First-principles data

At the HSE06 level, MoGeO2 (space group C2/m) (-2% biaxial strain in the (010) plane) shows a computed band gap of 0.00 eV.

At the HSE06 level, LuNi (space group Pm-3m) shows a computed band gap of 0.00 eV.

According to HSE12s, Al3La (space group Pmmn) has a computed band gap of 0.00 eV.

According to HSEsol, In3LaRh2 (space group P6/mmm) has a computed band gap of 0.00 eV.

According to HSEsol, FI3Rb2V (space group Immm) (at the lattice parameters of K2VI3F) has a computed band gap of 2.53 eV.

According to SCAN, BeSTe2Zn2 (space group P63mc) ((11-20) in-plane biaxial strain of +3%) has a computed band gap of 0.52 eV.

According to PBEsol, Pb2Zn3Se3Te2 (space group R3m) has a computed band gap of 0.26 eV.

According to PBEsol+D3, NaSe2Tl (space group R-3m) (at the lattice parameters of NaTlS2) has a computed band gap of 0.00 eV.

According to HSE06, MoZr2TiN4 (space group Pmm2) has a computed band gap of 0.00 eV.

At the HSE06 level, S5Ta2 (space group Cmmm) shows a computed band gap of 0.00 eV.

At the HSE06 level, PPdSr (space group I41md) (uniaxial strain ∥ [100]: -1.5%, transverse dimensions constant) shows a computed band gap of 0.00 eV.

According to HSE06, Al4AuGaSc (space group P4/mmm) has a computed band gap of 0.00 eV.

At the PBEsol level, YO2 (space group C2/m) shows a computed band gap of 3.77 eV.

According to GW (G₀W₀@HSE06), AsO4Ta (space group I41/a) has a computed band gap of 3.14 eV.

According to HISS, Al2Ru3W (space group P4/mmm) ((100) in-plane biaxial strain of -1%) has a computed band gap of 0.00 eV.

At the QSGW level, GaTaO4 (space group Cmmm) (+1% uniaxial strain along [100]) shows a computed band gap of 4.65 eV. In the lab, unstrained GaTaO4 (P2/c) shows a band gap of 4.61 eV (powder, diffuse reflectance).